Simulation summary

LDA gives YSc3Pt4Sb4 (P-43m) a G$_{H}$ of 59.99 GPa, a VRH Young's modulus of 155.8 GPa, a highest Γ-point phonon frequency of the simulation cell of 253.7 cm⁻¹, a ΔH$_{mix}$ relative to YPtSb (F$\bar{4}$3m) and ScPtSb (F$\bar{4}$3m) of 9.495 meV per atom, a Poisson's ratio (Hill) of 0.298 and a polycrystalline longitudinal sound velocity of 4.602 km s⁻¹.

r2SCAN gives PoAlGaSe4 (I-4) a formation enthalpy of -0.66 eV/atom.

As measured, unstrained BaNiO3 (P63/mmc) has a volume of 13.20 Å³/atom (diffraction). OFR2 gives hexagonal perovskite barium nickel trioxide (uniaxial strain ∥ [0001]: -2%) a mean atomic volume of 12.8 Å³/atom.

Experimentally, S2W (3R, R3m) at ambient pressure has a smallest direct gap of 2.06 eV (77 K, A exciton transition energy, exciton binding not added). DD-r2SCANH predicts that 3R-S$_{2}$W (#160) (at 1.5 GPa) has a calculated E$_{g}$^dir of 2.418 eV.

MACE-MPA-0 (machine-learned potential) gives Ca$_{2}$CuO$_{4}$ (#139) (with the lattice vectors of Sr$_{2}$CuO$_{4}$) a lowest Γ-point phonon frequency excluding acoustic modes (imaginary reported as negative) of -49.21 cm⁻¹.

LDA predicts that NSnV$_{3}$ (#221) has a lowest Γ-point phonon frequency excluding acoustic modes (imaginary reported as negative) of 179.3 cm⁻¹.

PBEsol gives AlBN2 (R3m) (at 5 GPa) (remark: doubtful) a κ$_{ph}$ ∥ c at 300 K of 42.95 W/mK.

HSE06+BSE predicts that ZrGeO4 (Cmmm) (+1.5% biaxial strain in the (001) plane) has a refractive index at 589 nm including excitonic effects of 2.148.